{"compound": "ZnCdSSe", "space_group": "Cm", "system": "at 1 GPa", "method": "GGA-PBEsol", "remark": "doubtful", "total (electronic + ionic) dielectric constant": 9.8}
{"compound": "AsCd2Li2P", "space_group": "R3m, rhombohedral", "method": "GGA-PBEsol", "second-order elastic constant C33 [GPa]": 109.6, "second-order elastic constant C44 [GPa]": 33.78, "ν_VRH": 0.238, "longitudinal acoustic velocity (polycrystalline average) [km/s]": 4.591, "polycrystalline transverse sound velocity [km/s]": 2.691, "θ_D from the mean sound velocity [K]": 331.1}
{"compound": "VMn3Sn2C2 (vanadium manganese tin carbide)", "space_group": "P3m1, trigonal", "system": "keeping the VMn3Ga2C2 lattice", "method": "LDA", "remark": "doubtful", "magnetic moment [μ_B/atom]": 0.25}
{"compound": "ZrRhPdAu", "space_group": "Pmmm", "method": "PBEsol+DMFT", "largest screened d-shell local moment in the paramagnetic phase [μB]": 0.016, "instantaneous d-shell moment (maximum over sites) [μB]": 1.175, "ratio of the quasiparticle effective mass to the band mass": 1.016}
{"compound": "Ca2Au3Si (calcium gold silicide)", "space_group": "R-3m, rhombohedral", "system": "keeping the Ca2Pd3Si lattice", "method": "rMGGAC", "calculated E_gap [eV]": 0.00}
{"compound": "Cu4MnSe4 (copper manganese selenide)", "space_group": "I-42m, tetragonal", "system": "8 GPa", "method": "N12", "magnetic moment [μ_B/atom]": 0.33}
{"compound": "TiSnPtSe6 (titanium tin platinum selenide)", "space_group": "P312, trigonal", "method": "SCAN+rVV10", "atomic volume [Å^3/atom]": 24.1}
{"compound": "ZnSiBi2", "space_group": "I-42d", "method": "PET-OMAD-S (machine-learned potential)", "formation enthalpy [eV/atom]": 0.24}
{"compound": "intermetallic NbVAu2", "space_group": "P4/mmm, tetragonal", "method": "HSE03", "DOS within ~0.2 eV of E_F [states/eV per atom]": 0.727, "⟨v_F⟩ [10⁵ m/s]": 4.308}
{"compound": "intermetallic HfWCu4", "space_group": "F-43m, cubic", "method": "HSE", "remark": "doubtful", "longitudinal acoustic velocity (polycrystalline average) [km/s]": 4.523, "polycrystalline transverse sound velocity [km/s]": 2.419, "θ_D from the mean sound velocity [K]": 332.9}
{"compound": "intermetallic TaRuIrAl", "space_group": "Pmmm, orthorhombic", "method": "GGA-PBEsol", "bulk modulus B_0 [GPa]": 260}
{"compound": "PdO2F", "space_group": "C2221", "method": "PET-OMat-S (machine-learned potential)", "atomic volume [Å^3/atom]": 12.3}
{"compound": "intermetallic Sc4HfTiIn6", "space_group": "I4/mmm, tetragonal", "method": "optB86b-vdW", "DOS within ~0.4 eV of E_F [states/eV per atom]": 0.911, "maximum local spin moment [μB]": 0.000}
{"compound": "intermetallic TiAu5", "space_group": "P-62m, hexagonal", "method": "OFR2", "formation enthalpy [eV/atom]": -0.22}
{"compound": "intermetallic Ag2PtCuAl2", "space_group": "C2, monoclinic", "system": "keeping the Ir2PtCuAl2 lattice", "method": "AM05", "DOS within ~0.2 eV of E_F [states/eV per atom]": 0.253}
{"compound": "Hg2CdSeTe2", "space_group": "Cm", "method": "r²SCAN", "remark": "without LO-TO splitting", "highest Γ-point phonon frequency [1/cm]": 174}
{"compound": "intermetallic IrCuZnAl", "space_group": "I-4m2, tetragonal", "method": "GGA-PBEsol", "lowest zone-center optical phonon frequency (negative if imaginary) [1/cm]": 104.0}
{"compound": "Al2Si (aluminum silicide)", "space_group": "P4/nmm, tetragonal", "system": "keeping the Mg2Si lattice", "method": "LAK", "DOS within ~0.2 eV of E_F [states/eV per atom]": 0.462}
{"compound": "TiBr3", "space_group": "R-3", "method": "HSE06+D3(BJ)", "atomic volume [Å^3/atom]": 27.2, "experimental value": "volume = 28.21 Å³/atom (diffraction)"}
{"compound": "intermetallic Zr2Ni2Ga", "space_group": "Cmmm, orthorhombic", "method": "HSE", "remark": "doubtful: it includes the strain energy of another functional's geometry", "formation enthalpy [eV/atom]": -0.55}
{"compound": "NbNi2Al", "space_group": "P63/mmc", "method": "LDA", "DOS within ~0.2 eV of E_F [states/eV per atom]": 0.608}
{"compound": "MnNiSe2 (manganese nickel selenide)", "space_group": "P-4m2, tetragonal", "method": "rVV10", "remark": "without LO-TO splitting", "highest Γ-point phonon frequency [1/cm]": 307}
{"compound": "γ′-tetracobalt nitride", "system": "biaxially strained by +1.6% in the (001) plane", "method": "r²SCAN", "magnetic moment [μ_B/atom]": 1.36}
{"compound": "Si4Ta3Te4Zr", "space_group": "I4mm, tetragonal", "method": "r2SCAN+D3(BJ)-ATM+SOC", "DOS within ~0.4 eV of E_F [states/eV per atom]": 0.351}